* Ca4RhIn in P-1, spin-orbit: if heavy: isotropic Eliashberg theory in r2SCAN T_c from the isotropic Eliashberg equations using r2SCAN with any SOC correction applied 0.0 K
* B2 CoGa in Pm-3m: r²SCAN V/N 11.7 Å³/atom; vs expt.: volume = 11.92 Å³/atom (diffraction)
* AgAl3As2Se2 in P-4m2: HSE06 with spin-orbit coupling where it matters, over all directions electron effective mass 0.17 m0
* CrOF in Pmmn: r2SCAN+rVV10 D_calc 4.51 g/cm3, energy relative to the most stable decomposition products 50 meV per atom, crystal binding energy relative to isolated atoms 5.22 eV atom⁻¹
* Sc8C3OS4 in R-3m: r²SCAN smallest eigenvalue of the plasma frequency tensor 3.47 eV, ω_p,mid/ω_p,max (principal values) 1, flat-surface absorptance averaged over the solar spectrum 63 %, luminous transmittance in daylight (10 nm film) 48 %, plasmonic quality factor −ε_1/ε_2 at 633 nm 0.00, reflectivity R(λ = 633 nm) 28 %
* LaReN3 in R-3c: r²SCAN polarization-dependent reflectance difference (633 nm) 1 points
* MgMnGe2O6 in C2/c: r2SCAN+U theoretical min. direct gap 1.97 eV, theoretical E_gap with SO coupling 1.80 eV
* CuGaTeS in I212121, temperature: 300: r2SCAN+rVV10 lattice thermal conductivity along the most conductive direction at room temperature (BTE, r2SCAN) 6.54 W m-1 K-1, lattice contribution to the thermal conductivity at room temperature (directional average, single isotope per element, r2SCAN + BTE) 6.00 W m-1 K-1, fractional four-phonon contribution to the inverse lifetime of heat-carrying phonons at room temperature from Boltzmann transport theory at the r2SCAN level 13.0 %, κ-weighted median phonon MFP (r2SCAN, BTE, 300 K) 96.8 nm, a-axis lattice thermal conductivity at room temperature (r2SCAN, phonon BTE) 6.54 W m-1 K-1, b-axis lattice thermal conductivity at room temperature from the Boltzmann transport equation with r2SCAN 5.75 W m-1 K-1
* P2Se5(001) slab in P21/c: r2SCAN+rVV10 E_surf 0.17 J/m²
* CaFeTeO6 in C2: r2SCAN+U shear modulus G 51 GPa, Young modulus 131 GPa
* GdCo2In in Pmma: r²SCAN enthalpy of formation -0.27 eV atom⁻¹
* Sr3ZnPtO6 in R-3c: HSE06+D3 theoretical band gap 4.56 eV
* AgMgInTe3 in Cm: r²SCAN magnetic moment per atom 0.00 Bohr magnetons per atom
* Sc3AsS2 in Immm: anisotropic Eliashberg theory in r2SCAN superconducting transition temperature from anisotropic Eliashberg theory in r2SCAN, including any correction for spin-orbit coupling 0.7 K
* ordered Mg0.25Zn0.75Se in I-42m, temperature: 300: Boltzmann equation in PBEsol average lattice thermal conductivity at room temperature from the Boltzmann transport equation (PBEsol) 11.50 W m-1 K-1, lowest directional κ_L at room temperature from the PBEsol phonon Boltzmann transport equation 11.50 W m-1 K-1, ratio of κ_ph in the most conductive direction to that in the least conductive (300 K, Boltzmann equation, PBEsol) 1.00, phonon ⟨Γ/ω⟩ at room temperature (PBEsol, BTE) 1.13 %, fraction of lattice thermal conductivity due to wave-like tunneling at room temperature from the Boltzmann transport equation with PBEsol 1.19 %
* Sr3Ge4O12 in Im-3m: r²SCAN degree of current spin polarization (negative when minority-spin dominated) -93 %, minimum plasma frequency over all directions 2.04 eV, largest principal plasma frequency 2.04 eV, resistivity–mean free path product 30.6 10⁻¹⁶ Ω m², resistivity–mean free path product along the most favorable axis 30.6 10⁻¹⁶ Ω m², worst-axis ρλ product 30.6 10⁻¹⁶ Ω m²
* Nb6Mo5Ru in Immm: r²SCAN V/N 16.5 Å³/atom
* Nb12RhSn3 in Pmmm: G₀W₀@r2SCAN G0W0 quasiparticle lifetime of electrons 2 eV above the Fermi level 7.0 fs, inelastic mean free path of electrons at 2 eV from one-shot GW 2.9 nm, inelastic mean free path of electrons at 5 eV from one-shot GW 0.5 nm, G0W0 hole lifetime at 2 eV 4.4 fs, G0W0 hole inelastic mean free path at 2 eV 0.8 nm
* CaCu4P2 in P42/mnm: phonons alone in PBEsol, at 300 K electron λ_mfp(300 K) 18.0 nm
* Sr2La2O5 in C2/c: r²SCAN enthalpy of formation -3.31 eV atom⁻¹
* CrTiVTe4 in Cm: HSE theoretical min. direct gap 0.38 eV
* 2H-NbSe2: optB86b-vdW D_calc 6.46 g/cm3, energy relative to the most stable decomposition products -35 meV per atom, density of states at the Fermi level 0.94 per eV per atom; vs expt.: density = 6.3 g/cm³ (2H)
* ScTe5(010) slab in P-1: r²SCAN E_surf 0.14 J/m²
* CaSiTeO6 in P312: revTPSS D_calc 4.48 g/cm3
* MgIn2S4 in Fd-3m: a fit to the RPA's screening (on r2SCAN's bands) range-separation parameter μ 1.25 Å⁻¹
* Hf4C3 in C2/m: r2SCAN+rVV10 magnetic moment per atom 0.00 Bohr magnetons per atom
* Cs5Ga3Se7 in C2/m: r2SCAN+rVV10 magnetic moment per atom 0.00 Bohr magnetons per atom
* In4Se3 in Pnnm: HSE magnetic moment per atom 0.00 Bohr magnetons per atom
* MgCdSi2P4 in I-4: strained cells' levels (r2SCAN, without spin-orbit coupling) hole deformation potential 1.6 eV
* Li2ZnGeO4 in Pc, (011) surface: r2SCAN+rVV10 (remark: may be polar) E_surf 1.12 J/m²
* Cr2F5 in C2/c: Boltzmann equation in r2SCAN+U off-diagonal share of the phonon thermal conductivity at room temperature (Hubbard-corrected r2SCAN) 15.31 %, average frequency-normalised phonon broadening at room temperature at the r2SCAN+U level 3.4 %
* CuAu-type In0.5Ga0.5As: r²SCAN bulk modulus 64 GPa